Computed values

Q: What does r2SCAN meta-GGA give for hexagonal HfPo [P63/mmc]?
A: The atomic volume is 25.4 Å³/atom.
When HfPo (P63/mmc) is measured, the volume is 23.95 Å³/atom (diffraction).

Task: estimate the PET-MAD-S 1.6 (machine-learned potential) result for Ti3Pd3Si2Ge [P-6].
Answer: atomic volume 15.0 Å³/atom